PBEsol gives Ag3Sn (space group P63/mmc, hexagonal) (ε_biax = -1.6% in the (10-10) plane) a V/N of 18.0 Å³ per atom. As measured, unstrained Ag3Sn (Pmmn) has a volume of 18.49 Å³/atom (diffraction).

PBEsol gives TiNi4Ag (space group F-43m, cubic) (at p = 10 GPa) a V/N of 11.5 Å³ per atom.

MS1 predicts that TiNiCu2 (space group F-43m) has a heat of formation of -0.18 eV atom⁻¹.

HISS predicts that C11H17NS3 (space group P1, triclinic) has a calculated energy gap of 4.71 eV.

SevenNet-l3i5+D3(BJ) (machine-learned potential) gives C14H20CuF12N2O2 (space group P2/c, monoclinic) (at p = 1.5 GPa) (remark: without LO-TO splitting) a highest optical phonon frequency at Γ of 3389 cm^-1.

GW (G0W0@HSE06) gives CdI2-type HfSe2 (applied [11-20]–[1-100] shear of +2.25%) a calculated energy gap of 1.35 eV. In the lab, unstrained HfSe2 (P-3m1) shows a band gap of 1.1 eV.

PBEsol+D3(BJ) gives As2O5 (space group P63/mmc, hexagonal) an electron effective mass of 0.57 m0.

PBEsol predicts that IrPd2 (space group I4/mmm, tetragonal) (at p = 4 GPa) has a density of states N(E) averaged over approximately E_F ± 0.2 eV of 1.734 states/eV per atom and a ⟨v_F⟩ of 3.297 10⁵ m/s.

PBEsol gives CsAg2AuS2 (space group C2/c) (on the lattice of RbAg2AuS2) (remark: doubtful) an electron effective mass of 0.42 m0.

LDA gives Hf3Ti3Ir2 (space group R32) a calculated energy gap of 0.00 eV.

PBEsol gives CdS (space group R3m, rhombohedral) a V/N of 24.7 Å³ per atom. When CdS (F-43m) is measured, the volume is 24.81 Å³/atom (diffraction).

r²SCAN+D3(BJ) predicts that ZrSn2Se6 (space group P-31m, trigonal) has a calculated minimum direct band gap of 0.497 eV.

r2SCAN gives ordered Cs1.5K1.5H2F (space group C2, monoclinic) a heat of formation of -1.12 eV atom⁻¹.

HSE06@PBE gives a nanosheet of ordered As2S1.5Te1.5 (in-plane ε_xx = ε_yy = +3%) (remark: doubtful) an EA of 5.13 eV.

SevenNet-l3i5 (machine-learned potential) predicts that PdAu6In2 (space group C2/m, monoclinic) has a lowest zone-center optical phonon frequency (negative if imaginary) of 31.78 cm^-1.

r²SCAN+D3(BJ) gives AgSbS16F6 (space group C2/c) a cell parameter a of 17.30 angstrom, a cell parameter along the b axis of 7.819 angstrom, a c-axis lattice parameter of 15.53 angstrom, a crystal density of 2.770 g/cm³, an average nearest-neighbor distance ⟨d_NN⟩ of 2.033 angstrom and a β angle of the conventional unit cell of 102.2 degrees. Measurements on AgSbS16F6 (C2/c) find a = 17.535, b = 7.846, c = 15.675 Å (single crystal, single-crystal X-ray diffraction, on the paper's own axes).

r²SCAN+D3(BJ) gives TaWSSe3 (space group P-3m1, trigonal) (at p = 4 GPa) a calculated energy gap of 0.00 eV.

LDA gives ScPd2Ni (space group P4/mmm, tetragonal) (FM) (remark: doubtful: it includes the strain energy of another functional's geometry) a heat of formation of -0.71 eV atom⁻¹.

r2SCAN gives Zn2Hg4SSe5 (space group P3m1, trigonal) a heat of formation of -0.41 eV atom⁻¹.

HSE06 predicts that SrAg2Se2 (space group C2/c, monoclinic) (lattice parameters set to SrAg2Te2 values) has an average nearest-neighbor distance ⟨d_NN⟩ of 2.812 angstrom and a d_avg (Se site to first-shell neighbours) of 2.752 angstrom.

r2SCAN predicts that Cs2Te3 (space group Cmc21) has an electron effective mass of 0.43 m0.

LDA+U+SOC predicts that BaMg2Ge2 (space group I4/mmm) has a density of states N(E) averaged over approximately E_F ± 0.2 eV of 0.362 states/eV per atom.

PBEsol gives NaCa2Ga4 (space group Immm, orthorhombic) (ε_biax = -1.5% in the (100) plane) (remark: doubtful) an energy relative to the unstrained structure of 3.005 meV atom⁻¹.

HSE06 predicts that Al2B4As3PSb2 (space group Cm, monoclinic) (-3% uniaxial deformation along [010]) has a calculated energy gap of 0.68 eV.

PBEsol predicts that Co4PdFe (space group Pmm2) has a heat of formation of 0.04 eV atom⁻¹.

PET-OMat-S (machine-learned potential) predicts that La5Cu4Al (space group P4/mmm, tetragonal) has a V/N of 25.0 Å³ per atom.

LDA gives AuCu3-type YSn3 a density of states N(E) averaged over approximately E_F ± 0.2 eV of 0.555 states/eV per atom and a ⟨v_F⟩ of 7.334 10⁵ m/s.

r2SCAN predicts that Mn3Co3Ni2 (space group Immm) (remark: doubtful) has a Voigt–Reuss–Hill shear modulus of 79.23 GPa, an aggregate Young's modulus Y (VRH) of 205.0 GPa, a ν (Hill average) of 0.293, a polycrystalline longitudinal sound velocity of 5.766 km/s, a shear sound speed (polycrystalline) of 3.118 km/s and a Debye temperature from elastic constants of 456.5 K.

vdW-DF3-opt2 gives TiNbGe2Si2 (space group F222, orthorhombic) a density of states N(E) averaged over approximately E_F ± 0.2 eV of 0.303 states/eV per atom.

r2SCAN predicts that Sr2NiO3Br (space group P4/nmm, tetragonal) (lattice parameters set to Sr2NiO3Cl values) has a density of states N(E) averaged over approximately E_F ± 0.4 eV of 0.246 states/eV per atom, a spin polarization near E_F of 61.04 %, a Voigt–Reuss–Hill shear modulus of 50.89 GPa, an aggregate Young's modulus Y (VRH) of 128.6 GPa, an elastic stiffness constant C11 of 179.6 GPa and an elastic stiffness constant C12 of 80.49 GPa.

r2SCAN predicts that BaMgAg2Al (space group C2, monoclinic) has a V/N of 25.1 Å³ per atom.

r²SCAN+D3(BJ) predicts that Xe (space group P63/mmc, hexagonal) (at p = 4.5 GPa) has an electron effective mass of 0.49 m0.